Within r²SCANh, lithium chlorosulfonate [C2/m] (remark: without LO-TO splitting) is found to have a top optical phonon of 1331 cm⁻¹.
Within hybrid DFT (HSE06), ZnZrNb2O8 [P2] (remark: without LO-TO splitting) is found to have a top optical phonon of 851 cm⁻¹.
ordered AgGaTe1.5S0.5 [C2] was studied in HSEsol (remark: without LO-TO splitting), where its top optical phonon equals 331 cm⁻¹.
Within r²SCAN+rVV10, LiAgHgI4 [I-4] (remark: without LO-TO splitting) is found to have a top optical phonon of 309 cm⁻¹.
Ba2O(SO4) [C2/m] was studied in r²SCAN0 (remark: without LO-TO splitting), where its top optical phonon equals 1195 cm⁻¹.
iron(II) titanate [P-1] was studied in r²SCAN+U (remark: without LO-TO splitting), where its top optical phonon equals 688 cm⁻¹. Experimentally, FeTiO3 (ilmenite, R-3) has a highest zone-centre phonon of 681.7 cm⁻¹ (300 K, Raman spectroscopy).
Within r²SCAN+U, terbium chromate(V) [I4_1/amd] (remark: without LO-TO splitting) is found to have a top optical phonon of 897 cm⁻¹.
Within r²SCAN+rVV10, BaAu2GeSe4 [C222_1] (remark: without LO-TO splitting) is found to have a top optical phonon of 274 cm⁻¹.
Ca(IO3)2·H2O [P2_1/c] was studied in r²SCAN0 (remark: without LO-TO splitting), where its top optical phonon equals 3755 cm⁻¹.
Within r²SCAN+rVV10, ordered In0.875Al0.125As [F-43m] (remark: without LO-TO splitting) is found to have a top optical phonon of 322 cm⁻¹.
Within DFT (r2SCAN), magnesite (magnesium carbonate) (remark: without LO-TO splitting) is found to have a top optical phonon of 1458 cm⁻¹. In experiments on it, the highest zone-centre phonon is 1446 cm⁻¹ (single crystal, Raman).
beta-tellurium trioxide was studied in hybrid DFT (HSE06) (remark: without LO-TO splitting), where its top optical phonon equals 895 cm⁻¹.
Within hybrid DFT (HSE06), BaLa4Ti4O15 [P3c1] (remark: without LO-TO splitting) is found to have a top optical phonon of 808 cm⁻¹.
Within DFT (r2SCAN), Ba2Mg(BO3)2 [R-3m] (remark: without LO-TO splitting) is found to have a top optical phonon of 1231 cm⁻¹.
Ca2BeSi2O7 [P-421m] was studied in DFT (r2SCAN) (remark: without LO-TO splitting), where its top optical phonon equals 1015 cm⁻¹.
Within r²SCAN+U, Mg2VO3 [P-3m1] (remark: without LO-TO splitting) is found to have a top optical phonon of 651 cm⁻¹.
Within r²SCAN+U, ZrWO4 [P2/c] (remark: without LO-TO splitting) is found to have a top optical phonon of 777 cm⁻¹.
ordered Mg0.2Zn0.8O [P3m1] was studied in r²SCANh (remark: without LO-TO splitting), where its top optical phonon equals 660 cm⁻¹.
ordered Sc0.25Al0.75N [Amm2] was studied in DFT (r2SCAN) (remark: without LO-TO splitting), where its top optical phonon equals 741 cm⁻¹.
Within r²SCAN+rVV10, CaMgF4 [Cmc2_1] (remark: without LO-TO splitting) is found to have a top optical phonon of 609 cm⁻¹.
Ga2AlN3 [Cmc2_1] was studied in r²SCANh (remark: without LO-TO splitting), where its top optical phonon equals 728 cm⁻¹.
rynersonite (calcium metatantalate) was studied in r²SCANh (remark: without LO-TO splitting), where its top optical phonon equals 921 cm⁻¹.
CaMg3SiN4 [I41/a] was studied in r²SCANh (remark: without LO-TO splitting), where its top optical phonon equals 897 cm⁻¹.
lanthanum tantalum oxynitride [Fmmm] was studied in r²SCANh (remark: without LO-TO splitting), where its top optical phonon equals 927 cm⁻¹.